Benchmark for C3H12GaP (P21/m)

Volume
- calculated, r²SCAN+rVV10: 9.76 Å³/atom
- measured: 10.32 Å³/atom (150 K, diffraction)